Computed values

BaSrFeH6 (#216) | HSE06 | calculated direct gap Eg,dir 3.249 eV
HfGe2TiO8 (C2/m), on the lattice of HfZr2TiO8 | GGA-PBEsol | mean nearest-neighbour distance 2.019 angstrom | mean bond length between the Ge site and its 6 nearest neighbours 2.029 angstrom
Hf3NbS8 (#115) | vdW-DF-C09 (remark: doubtful: it includes the strain energy of another functional's geometry) | formation energy from the elements -1.39 eV per atom
Ni7Pt (#225) | GGA-PBEsol | total magnetic moment per atom 0.60 Bohr magnetons per atom
GaAlB2N4 (P3m1), -1.5% biaxial strain in the (0001) plane | PET-MAD-S 1.6 (machine-learned potential) | V/N 8.2 A^3/atom
InBAl2N4 (P-42m) | GGA-PBEsol | V/N 10.2 A^3/atom
TiSiC2 (#156), +2% biaxial strain parallel to (0001), zero out-of-plane strain | LDA | calculated direct gap Eg,dir 1.071 eV
HfZr3TiN5 (#8), +2.4% strain applied along the [001] axis | PET-MAD-S 1.6 (machine-learned potential) | V/N 11.7 A^3/atom
Ba4Ti3O10 (#64), +1.2% strain applied along the [010] axis | GGA-PBEsol | length of lattice vector a 5.630 angstrom | b-axis length 5.703 angstrom | cell length c 28.96 angstrom | crystal density 6.093 g/cm3 | mean nearest-neighbour distance 2.130 angstrom | minimum distance from Ba to its nearest neighbors 2.710 angstrom
RbSn2AsBr2 (#187), using the RbPb2AsBr2 cell parameters | GGA-PBEsol | G_VRH 11.95 GPa | Young's modulus (Voigt–Reuss–Hill average) 31.06 GPa | elastic stiffness constant C11 35.74 GPa | elastic stiffness constant C12 19.33 GPa | elastic stiffness constant C13 18.25 GPa | elastic stiffness constant C33 52.90 GPa
Pt6AgIn (#123), (110) biaxial strain, ε = +1% | r²SCAN | D(E) averaged from about 0.2 eV below to about 0.2 eV above EF 0.874 states/eV per atom | elastic strain energy 2.735 meV atom⁻¹ | average in-plane stress (σxx + σyy)/2 (tensile > 0) 2.783 GPa
hcp tin (#194) | optB88-vdW (remark: without LO-TO splitting) | ω_max(Γ) 94 cm-1 [experimental value: Sn (β-Sn, I41/amd): highest zone-centre phonon = 126.6 cm⁻¹ (Γ5 mode, zero-pressure value of fit to pressure data, Raman spectroscopy)]
CsLi3O2 (#164) | GLLB-SC | me* 0.58 mₑ
indium monotelluride (InTe) (#194), under an applied pressure of 2 GPa | PBE+D3(BJ) | V/N 33.1 A^3/atom [experimental value: InTe (Fm-3m) at ambient pressure: volume = 29.22 Å³/atom (diffraction)]
yttrium(III) chloride (YCl3), 2D sheet | r²SCAN | electron affinity 3.12 eV
Sn4S5Se3 (P3m1), -1.5% biaxial strain in the (0001) plane | PBE+D3(BJ) | elastic strain energy 5.041 meV atom⁻¹ | average in-plane stress (σxx + σyy)/2 (tensile > 0) -2.205 GPa